DFT results

cobalt diselenide (C2/m, no. 12), under 3 GPa pressure by HISS → calculated energy gap 0.00 eV; vs measured: CoSe2 (Pa-3) at ambient pressure: band gap 0 eV (a metal, no gap)
SrMnIrAs2 (F222), +1.6% uniaxial strain along [001] by r²SCAN → calculated energy gap 0.00 eV
V5Te8 (C2/m, no. 12) by HSE → calculated energy gap 0.00 eV
Ga3PNSb (P3m1, no. 156) by DFT-LDA → calculated energy gap 0.00 eV
Sb3Se3O (P63/m, no. 176), in the unit cell of Bi3Se3O by r²SCAN → calculated energy gap 0.00 eV
lithium cyanide (Pnma, no. 62), +3.6% shear deformation between [001] and [010] by HSE → calculated energy gap 7.40 eV
Ge7Si2C (R3m, no. 160), under 3 GPa pressure by HSE → calculated energy gap 0.00 eV
NaCl-type yttrium monoselenide, uniaxial [001] strain of +0.8% by DFT-LDA → calculated energy gap 0.00 eV; vs measured: unstrained YSe (Fm-3m): band gap 0 eV (a metal, no gap)
ZrSn2S3Se3 (Cm, no. 8) by rev-vdW-DF2 → calculated energy gap 0.20 eV
K3Mg2F7 (I4/mmm) by HSE → calculated energy gap 9.01 eV
AgGaSe2 (P42/m) by HSE → calculated energy gap 3.47 eV; vs measured: AgGaSe2 (I-42d): band gap 1.83 eV (direct)
GaInPAs (Pmm2, no. 25), under 1 GPa pressure by GW (G0W0 from HSE06) → calculated energy gap 1.45 eV